Calculated properties

- ordered Sc0.4In0.2Ga0.4N in R3m, #160: MACE-MPA-0 (machine-learned potential) cell volume per atom 11.1 Å³ per atom
- YGa in Cmcm, #63: HSE06 hybrid DFT cell volume per atom 24.1 Å³ per atom [expt.: volume = 23.79 Å³/atom (diffraction)]